Computed values

Calculations on B1 lead sulfide with DFT (PBEsol) yield a volume per atom of 26 Å³ per atom. When it is measured, the volume is 26.15 Å³/atom (diffraction).

Calculations on CdSbS2Cl [Pnma] with PET-OMat-S (machine-learned potential) yield a volume per atom of 25 Å³ per atom. In the lab, it shows a volume of 23.80 Å³/atom (293 K, diffraction).

Calculations on elpasolite ScNaRb2F6 with DFT (LDA) yield a volume per atom of 15 Å³ per atom.

Calculations on SnSi2O6 [C222] with rigid-ion Morse (force field) yield a volume per atom of 17 Å³ per atom.

With RPBE, we obtain for bcc iron a volume per atom of 12 Å³ per atom. As measured, it has a volume of 11.70 Å³/atom (8 K, diffraction).

With PET-OMat-S (machine-learned potential), we obtain for ilmenite NiTiO3 [R-3] a volume per atom of 10 Å³ per atom. In the lab, it shows a volume of 10.11 Å³/atom (diffraction).

With DFT (PBEsol), we obtain for Cd3In [R-3m] (remark: doubtful: it relaxed to a cell whose proportions differ from the given one's by over 8%) a volume per atom of 22 Å³ per atom.

With SevenNet-l3i5 (machine-learned potential), we obtain for cubic perovskite lanthanum gallate a volume per atom of 12 Å³ per atom. As measured, LaGaO3 (Pnma) has a volume of 11.78 Å³/atom (diffraction).

With SevenNet-0 (machine-learned potential), we obtain for FeMnKAs2 [Cmme] a volume per atom of 21 Å³ per atom.

With PET-OMat-S (machine-learned potential), we obtain for LaMnSi2 [Cmcm] a volume per atom of 19 Å³ per atom. Experiment gives LaMnSi2 (Cmcm) a volume of 18.86 Å³/atom (293 K, diffraction).

With PET-MAD-S 1.6 (machine-learned potential), we obtain for ordered Si2.5Ge0.5N4 [R-3m] a volume per atom of 9 Å³ per atom.

Calculations on SnCuNi2 [Ama2] with PET-OMat-S (machine-learned potential) yield a volume per atom of 13 Å³ per atom. In the lab, SnCuNi2 (Fm-3m) shows a volume of 13.05 Å³/atom (diffraction).

Calculations on bismuth telluride [R-3m] with PET-OMAD-S+D3(BJ) (machine-learned potential) yield a volume per atom of 32 Å³ per atom. As measured, it has a volume of 33.95 Å³/atom (diffraction).

Calculations on ordered Sn0.25Si0.75 [P3m1] with MACE-MPA-0 (machine-learned potential) yield a volume per atom of 24 Å³ per atom.

With DFT (PBEsol), we obtain for Si4GeC3 [P-43m] a volume per atom of 13 Å³ per atom.

Calculations on Sn6Nb6Y [P6/mmm] with PET-OMAD-S (machine-learned potential) yield a volume per atom of 21 Å³ per atom. In experiments on it, the volume is 20.92 Å³/atom (293 K, diffraction).

With PET-MAD-S 1.6 (machine-learned potential), we obtain for delafossite silver aluminate [R-3m] a volume per atom of 11 Å³ per atom. In experiments on AgAlO2 (P63/mmc), the volume is 11.09 Å³/atom (diffraction).

With DFT (PBE), we obtain for Cu3AsSe4 [Fmm2] a volume per atom of 23 Å³ per atom.

Calculations on alpha-cesium chloride [Pm-3m] with DFT (PBEsol) yield a volume per atom of 34 Å³ per atom. Experimentally, CsCl (Pm-3m) has a volume of 34.84 Å³/atom (diffraction).

With PET-OMat-S (machine-learned potential), we obtain for cerium [Fm-3m] a volume per atom of 26 Å³ per atom. Measurements on Ce (P63/mmc) find a volume of 34.38 Å³/atom (diffraction).

With SevenNet-0 (machine-learned potential), we obtain for Pt2Ni4GeSi5 [Pm] a volume per atom of 13 Å³ per atom.

Calculations on CuAu-type BiNa with DFT (PBEsol) yield a volume per atom of 28 Å³ per atom.

Calculations on scandium aluminate [R3c] with DFT (PBEsol) yield a volume per atom of 10 Å³ per atom. In experiments on ScAlO3 (Pnma), the volume is 9.30 Å³/atom (293 K, diffraction).

With DFT (PBE), we obtain for Ti2PbCaO6 [Pmm2] a volume per atom of 14 Å³ per atom.

With DFT (PBEsol), we obtain for ordered Si0.5Ge0.25Sn0.25 [P3m1] a volume per atom of 24 Å³ per atom.

Calculations on SnZrBa2O6 [Fm-3m] with DFT (PBE) yield a volume per atom of 15 Å³ per atom.

With Stillinger-Weber (force field), we obtain for Zn5S2Se2Te [I-4m2] a volume per atom of 23 Å³ per atom.

With MACE-MPA-0 (machine-learned potential), we obtain for Ge2SiN4 [P21/m] a volume per atom of 12 Å³ per atom.

Calculations on magnesium silicon phosphide [R-3m] with PET-OMat-S (machine-learned potential) yield a volume per atom of 17 Å³ per atom. In experiments on MgSiP2 (I-42d), the volume is 20.65 Å³/atom (diffraction).

Calculations on GeSiO4 [P21] with DFT (PBEsol) yield a volume per atom of 15 Å³ per atom.

With DFT (r2SCAN), we obtain for CoPd2Ni5Si8 [Pm] a volume per atom of 13 Å³ per atom.

Calculations on half-Heusler PtTiGe with SevenNet-l3i5 (machine-learned potential) yield a volume per atom of 18 Å³ per atom.